First-principles data

DFT-r2SCAN gives Ta4Nb2FeNi2 (space group I4/mcm) an elastic shear modulus of 67.9 GPa and an elastic modulus of 185 GPa. DFT-r2SCAN predicts that Rb2Li11Se6 (space group R3m) has an average volume per atom of 24 Å³/atom. DFT-r2SCAN gives chalcopyrite ZnSiAs2 a mass density of 4.71 g/cm³, an energy above the convex hull of competing phases of -106 meV/atom and an E_coh per atom of 3.25 eV/atom. As measured, it has a density of 4.7 g/cm³ (chalcopyrite). HSEsol predicts that Cs2AgCl4 (space group I4/mmm) has a total magnetic moment per atom of 0.1 μ_B/atom. DFT-r2SCAN gives ZnFe2S4 (space group I-4) a total magnetic moment per atom of 0.0 μ_B/atom. DFT-r2SCAN gives Mn3Fe5 (space group P4/mmm) a ΔH_f of 0.0 eV/atom. PBEsol against the same mixture predicts that Na3InThO5 (space group Cm) (compare: mixture) has an energy above the competing phase assemblage at the GGA-PBEsol level of 62 meV/atom. DFT-PBE gives Mg2Zr5O12 (space group P-1) an average volume per atom of 12 Å³/atom. DFT-r2SCAN gives LaRhGe2 (space group Cmcm) a ΔH_f of -0.9 eV/atom. r2SCAN+rVV10 gives Y8As3I8 (space group P2/m) a ΔH_f of -1.6 eV/atom. DFT-HSE06 predicts that Hg2WO4 (space group C2/c) has a theoretical band-gap energy of 2.8 eV. DFT-HSE06 gives Na3LaAs2 (space group P-3m1) a theoretical minimum direct energy gap of 2.04 eV. DFT-PBE predicts that Rb4SnO4 (space group P-1) has an average volume per atom of 24 Å³/atom. In the lab, Rb4SnO4 (P-1) shows a volume of 22.45 Å³/atom (293 K, diffraction). r2SCAN+U fit to orders predicts that Na4FeO2F3 (space group C2/m) (transition: Curie) has a paramagnetic Curie temperature θ_p by total-energy mapping of magnetic orders of 27 K. r2SCAN+rVV10 predicts that LiIrS2 (space group Pnma) has a ΔH_f of -0.9 eV/atom. DFT-r2SCAN gives Be3B2N4 (space group P6_3/mmc) an average volume per atom of 6 Å³/atom. DFT-PBE predicts that CdMoTeO6 (space group P-42_1m) has a total magnetic moment per atom of 0.0 μ_B/atom. DFT-r2SCAN gives LiInMo4S8 (space group F-43m) a mass density of 4.92 g/cm³ and an E_coh per atom of 4.51 eV/atom. r2SCAN+rVV10 gives CeWO3N (space group Cc) (remark: the magnetic order is undecided) a largest atomic magnetic moment of 0.94 μB, a net magnetization of 0.14 T and an energy of the lowest non-ferromagnetic order relative to the ferromagnetic state of 1 meV per magnetic atom. DFT-r2SCAN gives Mg3Zr4In13 (space group P4/m) a ΔH_f of -0.3 eV/atom. r2SCAN+rVV10 gives BaCuVSe4 (space group P4/n) a theoretical band-gap energy of 0.8 eV. DFT-r2SCAN gives Hf6NiSb2 (space group P-62m) a B_0 of 133 GPa. r2SCAN+rVV10 gives Li2TiTe3 (space group C2/m) a ΔH_f of -0.9 eV/atom. DFT-r2SCAN gives PtZnGa (space group I4/mmm) a mass density of 10.63 g/cm³, an energy above the convex hull of competing phases of 17 meV/atom, an E_coh per atom of 3.88 eV/atom and a density of states at the Fermi energy of 0.31 per eV per atom. DFT-r2SCAN gives NaCr5S8 (space group P2/m) an energy above the convex hull of competing phases of 12 meV/atom. DFT-PBE gives CrHfTaO6 (space group P312) a ΔH_f of -2.8 eV/atom. r2SCAN+U gives SrLaCuFeO5 (space group P2/m) a ΔH_f of -2.4 eV/atom. PBE0 predicts that quartz-type BPO4 has an electronic band gap at the PBE0 level of 10.12 eV. DFT-r2SCAN predicts that VP2O7 (space group P2_1) has a total magnetic moment per atom of 0.1 μ_B/atom. DFT-r2SCAN predicts that Si3O4BrCl3 (space group C2) has a ΔH_f of -2.2 eV/atom. DFT-r2SCAN predicts that Ti2GeO6 (space group C2) has a ΔH_f of -2.7 eV/atom. DFT-r2SCAN predicts that Sc3Ir10Zn7 (space group C2/m) has a theoretical band-gap energy of 0.0 eV.